DFT results

formula & symmetry & case & method & volume [Å³ per atom] & experiment \\
\hline
CsZnGaF$_6$ & No. 149 & - & DFT-r2SCAN & 17.5 & - \\
wurtzstannite Cu$_2$ZnSnSe$_4$ & - & - & DFT-r2SCAN & 23.1 & Cu2ZnSnSe4 (I-42m): volume 22.93 Å³/atom (diffraction) \\
Y3RhZn2 & P4/mmm & - & BLYP & 22.6 & - \\
ordered Ge$_{0.125}$Si$_{0.875}$ & No. 8 & (001) plane strained biaxially by -2.4% & PET-OMAD-S (machine-learned potential) & 19.7 & - \\
SrAl$_2$O$_4$ & No. 5 & - & PET-OMat-S (machine-learned potential) & 14.2 & SrAl2O4 (P21): volume 13.71 Å³/atom (diffraction) \\
Y2Co3RuP4 & C222 & - & PET-OMat-S (machine-learned potential) & 14.3 & - \\
NiAs-type AlAs & No. 194 & - & AM05 & 18.2 & AlAs (F-43m): volume 22.67 Å³/atom (diffraction) \\
MgYScPd$_2$ & No. 119 & - & SevenNet-0 (machine-learned potential) & 21.5 & - \\
HfS$_2$ & No. 166 & pressure: 0.5 GPa & DFT (LDA) & 21.1 & - \\
La$_3$NOS$_2$ & No. 12 & - & DFT-PBEsol & 22.3 & - \\
ordered ScAl$_{0.5}$Ga$_{0.5}$ & No. 38 & - & DFT-r2SCAN & 19.9 & - \\
ordered ZnSiP$_{0.5}$Sb$_{1.5}$ & No. 5 & - & MACE-MPA-0 (machine-learned potential) & 25.7 & - \\